Crystal & Symmetry & Theory & Remark & Result & observed \\
\hline
NaAgAs$_2$S$_4$ & P1 & HSE06 & - & computed E$_g$^dir 1.95 eV & - \\
InGaO$_3$ (indium gallium oxide) & R3m & HSE06 & - & computed E$_g$^dir 3.34 eV; ρ 6.73 g/cm^3; formation energy ΔE$_{cp}$ relative to the most competing phases 14 meV atom⁻¹ & InGaO3 (β-Ga2O3 type, C2/m): band gap = 3.3 eV (approximate) \\
Na2CdSe2 & P3m1 & HSE06 & - & computed E$_g$^dir 1.47 eV & - \\
SnBrF$_3$ & P4/mmm & HSE06 & - & computed E$_g$^dir 2.12 eV & - \\
KAu3Te2 & P-3m1 & HSE06 & - & computed E$_g$^dir 1.97 eV & - \\
Ag$_2$ZnSiO$_4$ & Pc & HSE06 & - & computed E$_g$^dir 2.34 eV & - \\
NaIrS$_2$ (sodium iridium sulfide) & Fd-3m & r2SCAN+rVV10 & - & computed E$_g$^dir 1.58 eV & - \\
RbBaSb & P63/mmc & HSE06 & - & computed E$_g$^dir 1.14 eV & - \\
CaB$_3$C$_4$N & Amm2 & HSE06 & - & computed E$_g$^dir 1.73 eV; ρ 2.14 g/cm^3 & - \\
BaPb$_2$S$_3$ (barium lead sulfide) & Immm & r2SCAN+rVV10 & - & computed E$_g$^dir 1.93 eV & - \\
tetragonal BaO$_2$ & I4/mmm & HSE06 & - & computed E$_g$^dir 3.82 eV & - \\
Cd2B5O9At·H2O & P1 & HSE06 & - & computed E$_g$^dir 3.66 eV & - \\
BaSrCaSeO$_6$ & F-43m & HSE06 & - & computed E$_g$^dir 4.48 eV & - \\
K3SbS4 & R3c & HSE06 & - & computed E$_g$^dir 3.36 eV; computed E$_g$^SOC 3.35 eV & - \\
InGaN$_2$ (indium gallium nitride) & Pna2$_1$ & LDA & - & computed E$_g$^dir 0.78 eV & In0.5Ga0.5N (alloy, wurtzite, P63mc): band gap = 1.75 eV (film, 295 K, optical absorption) \\
BeP$_2$N$_4$ & I-4 & HSE06 & - & computed E$_g$^dir 5.17 eV; ρ 3.33 g/cm^3; formation energy ΔE$_{cp}$ relative to the most competing phases 109 meV atom⁻¹ & - \\
Nd2UO6 & P-3m1 & HSE06 & 4f levels left out & computed E$_g$^dir 3.48 eV & - \\
NaSrP (sodium strontium phosphide) & P4/nmm & HSE06 & - & computed E$_g$^dir 1.95 eV & - \\
Ba$_2$BrCl$_3$ & Pn-3m & HSE06 & - & computed E$_g$^dir 6.50 eV & - \\
RbBaInAs$_2$ (rubidium barium indium arsenide) & Ima2 & HSE06 & - & computed E$_g$^dir 1.78 eV; ρ 4.71 g/cm^3; formation energy ΔE$_{cp}$ relative to the most competing phases 23 meV atom⁻¹ & - \\
Hf$_2$SiO$_6$ & P312 & HSE06 & - & computed E$_g$^dir 5.52 eV & - \\
CaCuAs (calcium copper arsenide) & P6$_3$/mmc & HSE06 & - & computed E$_g$^dir 1.21 eV & - \\
GeSb$_2$Se$_4$ & R-3m & HSE06 & - & computed E$_g$^dir 0.52 eV & - \\
K$_4$Li$_3$Be$_3$(BF$_4$)F$_{12}$ & Cc & HSE06 & - & computed E$_g$^dir 9.07 eV & - \\
Pb2OF2 & P42/nmc & HSE06 & - & computed E$_g$^dir 4.09 eV; computed E$_g$^SOC 3.71 eV & - \\
RbI2 & P-1 & rev-vdW-DF2 & - & computed E$_g$^dir 1.08 eV & - \\
CsBrF & I4/mmm & HSE06 & - & computed E$_g$^dir 3.93 eV & - \\
ScInSb$_2$O$_6$ & R3 & r2SCAN+rVV10 & - & computed E$_g$^dir 3.70 eV & - \\
intermetallic K$_2$LiGaBi$_2$ & Ibam & HSE06 & - & computed E$_g$^dir 0.65 eV & - \\
palmierite-type Ba$_3$Nb$_2$O$_8$ & R-3m & HSE06 & - & computed E$_g$^dir 6.22 eV & - \\
NdOBr & P4/nmm & HSE06 & 4f levels left out & computed E$_g$^dir 5.68 eV & - \\
Cd(IO$_3$)$_2$ & P2$_1$ & r2SCAN & - & computed E$_g$^dir 3.92 eV & - \\